Computed values

TaNbP2 (Pc), (010) surface, 18.7 Å film by r2SCAN → average nearest-neighbor distance ⟨d<sub>NN</sub>⟩ 2.501 Å, film thickness (nucleus to nucleus) 17.81 Å, shortest interatomic distance 2.381 Å
HfZr3N4 (Cmmm) by r2SCAN → DOS within ~0.4 eV of E<sub>F</sub> 0.320 states/eV per atom
Pd2GeSi (Pmc21), (010) surface, 12.3 Å film by PBE (remark: doubtful: it includes the strain energy of another functional's geometry) → surface energy per unit area 1.43 J/m2
monoclinic AgCu<sub>2</sub>Ni (P2<sub>1</sub>/m), (010) slab, 7.9 Å thick layer by PBEsol → surface energy per unit area 1.58 J/m2
TaSi2 (P3212), neutral Si vacancy, 27-atom cell by r2SCAN → DOS within ~0.4 eV of E<sub>F</sub> 0.278 states/eV per atom
InBr (Cmcm) by r2SCAN (remark: doubtful: it includes the strain energy of another functional's geometry) → formation energy from the elements -0.85 eV/atom; vs measured: formation enthalpy -176 kJ/mol (orthorhombic)
tetragonal As<sub>2</sub>GaIn<sub>3</sub>P<sub>2</sub> (P-4m2), Si<sub>Ga</sub>, on 1 of 4 sublattice sites by PBE → cell length a 4.220 Å, lattice parameter c 11.87 Å, ⟨d⟩ from the doped site to its 4 NNs 2.446 Å, change in average atomic volume 0.153 %
α-quartz germanium(IV) oxide, (0001) slab, 11.4 Å thick layer by PBEsol → film thickness (nucleus to nucleus) 8.826 Å
zinc-blende gallium monophosphide, Ga<sub>P</sub><sup>0</sup>, periodic cell with 32 atoms by PBE (remark: doubtful: the moment doesn't fit the electron count, so bands are partly filled on this k-mesh) → total spin magnetic moment of the cell 0.889 Bohr magnetons, largest atomic spin magnetic moment 0.335 Bohr magnetons
orthorhombic PdPtSi<sub>2</sub> (Pmc2<sub>1</sub>) by PBE (remark: doubtful: it includes the strain energy of another functional's geometry) → formation energy from the elements -0.55 eV/atom
D011 nickel trialuminide, (010) slab, 7.4 Å thick layer by PBE → work function φ 3.72 eV
CoRuSi<sub>2</sub>, (100) thin film, with a thickness of about 9 Å by LDA → calculated bandgap 0.00 eV
tetragonal LaNb<sub>2</sub>O<sub>8</sub>Sc (I-4) by PBE → formation energy from the elements -3.09 eV/atom
monoclinic As<sub>2</sub>Nb<sub>3</sub>P<sub>4</sub>Ta<sub>3</sub> (Cm) by PET-OMat-S (machine-learned potential) → compression modulus 187 GPa
trigonal AgP<sub>2</sub>S<sub>6</sub>Sc (P-31c) by PET-MAD-S 1.6+D3(BJ) (machine-learned potential) → V/N 21.1 Å³/atom; vs measured: volume 21.28 Å³/atom (diffraction)
hexagonal InMo<sub>3</sub>Se<sub>3</sub> (P6<sub>3</sub>/m), Ga<sub>In</sub>, on 1 of 4 sublattice sites by LDA → substitutional energy 0.28 eV
bct elemental tin (I4/mmm), (100) slab, 7.9 Å thick layer by PET-OMAD-S (machine-learned potential) → surface energy per unit area 0.59 J/m2; vs measured: Sn (I41/amd): mean surface energy 0.673 J/m² (at melting point, in vacuum, zero creep)
rhombohedral C<sub>5</sub>Hf<sub>3</sub>Nb<sub>2</sub> (R-3m) by PET-OMAD-S (machine-learned potential) → G<sub>VRH</sub> 162.7 GPa, polycrystalline Young's modulus (Hill) 401.2 GPa, elastic tensor component C<sub>11</sub> 457.5 GPa, elastic tensor component C<sub>12</sub> 134.1 GPa, elastic tensor component C<sub>13</sub> 161.0 GPa, elastic tensor component C<sub>33</sub> 424.8 GPa
monoclinic MnP<sub>2</sub>S<sub>6</sub>Sn (C2), 2D slab, 1 layer thick by r2SCAN+rVV10 (remark: doubtful: it includes the strain energy of another functional's geometry) → formation energy from the elements -0.52 eV/atom
monoclinic Ga<sub>2</sub>Ni<sub>3</sub>Sb<sub>2</sub> (C2/m) by PBE → V/N 17.3 Å³/atom
AlGa<sub>7</sub>S<sub>4</sub>Se<sub>2</sub>Te<sub>2</sub>, 2D slab by PBE → average nearest-neighbor distance ⟨d<sub>NN</sub>⟩ 2.415 Å, out-of-plane distance between the outermost atoms 5.075 Å, cell length a 7.620 Å, b 13.11 Å, avg. distance from Al to its 4 NNs 2.511 Å, avg. distance from Ga to its 4 NNs 2.477 Å
tetragonal MoSi<sub>4</sub>W (P4/mmm), (110) slab, 6.8 Å thick layer by LDA → surface energy per unit area 2.54 J/m2
monoclinic CdO<sub>6</sub>Si<sub>2</sub>Zn (Cm) by HSE06@PBE → calculated bandgap 3.16 eV
hafnium(IV) carbide, (110) thin film, ≈14 Å thick, Hf → Ta substitution at the outermost Hf sites by PBE → DOS within ~0.2 eV of E<sub>F</sub> 0.310 states/eV per atom